First-principles data

HSE06 predicts that V_Pd (q = 0) in Zr3Pd2In (P4/mmm) (24-atom cell, from the pure elements) (remark: doubtful: it includes the strain energy of another functional's geometry) has an E_form of 2.6 eV.

r2SCAN gives B substituting for C (site 1 of 2) in Nb2VCN2 (Pm) (1 in 4) a substitution energy of 1.5 eV.

HSE06 gives a (11-20)-oriented CaHgI2 surface (R-3m) (11.0 Å film) a CBM depth below vacuum of 2.1 eV.

Measurements on bulk MoP2 (orthorhombic Cmc21) find a band gap of 0 eV (metallic, no gap). r2SCAN predicts that a (100)-oriented MoP2 surface (Cmc21) (6.2 Å film) has a calculated band gap of 0.0 eV.